First-principles data

[rev-vdW-DF2] VWMoSe6 (Cm): mean atomic volume = 20.2 A^3/atom
[DFT-PBEsol] ordered In0.75Al0.25Sb (C2/m): mean atomic volume = 26.3 A^3/atom
[DFT-PBEsol] Rh4Ni (I4/mmm): mean atomic volume = 12.9 A^3/atom
[PET-OMat-S (machine-learned potential)] nickel monosilicide (NiSi) (C2/m): mean atomic volume = 12.2 A^3/atom [experimental value: NiSi (Pnma): volume = 12.15 Å³/atom (diffraction)]
[DFT (r2SCAN)] AlPtNb6 (Pm-3): mean atomic volume = 17.3 A^3/atom
[DFT (r2SCAN)] TiVMo2Pd2 (Imma): mean atomic volume = 15.0 A^3/atom
[DFT-PBEsol] AuNiPt4 (P4/mmm): mean atomic volume = 14.6 A^3/atom
[DFT (r2SCAN)] SnNi2Zr2 (P42/mnm): mean atomic volume = 17.0 A^3/atom [experimental value: SnNi2Zr2 (P4/mbm): volume = 17.05 Å³/atom (diffraction)]